DFT results

crystal; symmetry; system; expt.; method; remark; result
BaCa2Te3; I4/mmm; -; -; r2SCAN+rVV10; -; "density 4.60 g/cm³; energy above competing phases 68 meV/atom; cohesive energy 4.28 eV/atom"
In2O3: In2O3 with 1 N and 2 H added, in charge state −1, structure 642b15; -; -; -; PBEsol; -; energy from the start -3.08 eV
LiSi2BO6; C2; -; -; r2SCAN; -; electronic permittivity by r2SCAN 2.51
Ti2CH; P3m1; -; -; r2SCAN; -; "density 4.41 g/cm³; energy above competing phases 12 meV/atom; cohesive energy 5.62 eV/atom; states at Fermi level 0.52 per eV per atom"
HfZr2; Cm; (010) surface; -; r2SCAN; -; work function 4.2 eV
BaCuC(201) surface; C2/m; -; -; r2SCAN; -; work function 2.5 eV
Si supercell with 1 Pt and 3 H inserted (q = +1, structure 861614); -; -; -; PBEsol; -; energy from the start -0.89 eV
AlIn3AsSb3 strained by −1%; -; -; -; PBEsol; -; energy above the binaries 60.1 meV per atom
LuY2Pt; P21/c; -; -; r2SCAN; -; volume 27 Å³/atom
SnSe grown at 700 °C with anion share 1, incorporating 35% SnS and 10^18.2 sodium atoms per cm³; -; -; -; r2SCAN; in holes, at the solubility limit; log10 of the doping limit per cm³ 20.70
Rb2SrCl4; I-42d; -; -; r2SCAN; -; net magnetic moment 0.0 μB/atom
WN; Pm-3m; -; WN (phase not stated): density 15940 kg/m³; r2SCAN; -; "density 14.29 g/cm³; energy above competing phases -14 meV/atom; cohesive energy 6.86 eV/atom; states at Fermi level 0.26 per eV per atom"
Y2CuO2I3; Pm; -; -; r2SCAN+rVV10; -; theoretical least direct gap 1.73 eV
SrCrO4; P21/m; no spin; SrCrO4 (monoclinic, P21/c): formation enthalpy -2.479 eV/atom; r2SCAN+rVV10; -; formation energy -2.5 eV/atom
TaSiAs; P4/nmm; -; -; r2SCAN+rVV10; -; "density 9.84 g/cm³; energy above competing phases -50 meV/atom; cohesive energy 5.98 eV/atom; states at Fermi level 0.24 per eV per atom"
demicheleite-(Br) (BiSBr); Pnma; -; volume 26.00 Å³/atom (diffraction); r2SCAN+rVV10; -; volume 27 Å³/atom
OV (q = 0) in 3C-SiC with one back C and strain components (+1.2%, +0.6%, +1%); -; -; -; ΔSCF r2SCAN with Berry-phase dipoles; -; Stark dipole along z -0.359 D
NiGe2; Fm-3m; -; -; r2SCAN; -; formation energy -0.1 eV/atom
Mo3Ge4Si2; I4/mmm; -; -; r2SCAN; -; "density 7.78 g/cm³; energy above competing phases 28 meV/atom; cohesive energy 4.87 eV/atom; states at Fermi level 0.12 per eV per atom"
SrIrGa; P4/nmm; (001) surface; -; r2SCAN; -; work function 2.3 eV
+0.5%-strained heterostructure on GaN with the barrier sequence (AlN)_12(GaN)_2, a top contact of TiC and In incorporated in channel plane 5; -; -; -; PBE; planes in order from the GaN; "sheet density 17.0 10¹²/cm²; least buckling of a nitride plane 0.57 Å; depth of the electron gas 9.94 Å"
Sc2RuTl; P4/mmm; -; -; r2SCAN+rVV10; -; "density 8.46 g/cm³; energy above competing phases -94 meV/atom; cohesive energy 4.93 eV/atom; states at Fermi level 0.33 per eV per atom"
LaFe2P2; I4/mmm; -; -; r2SCAN; -; "density 6.14 g/cm³; energy above competing phases 7 meV/atom; cohesive energy 4.92 eV/atom; states at Fermi level 0.43 per eV per atom"
La3Au4Ge4; Immm; -; -; PBEsol; -; volume 22 Å³/atom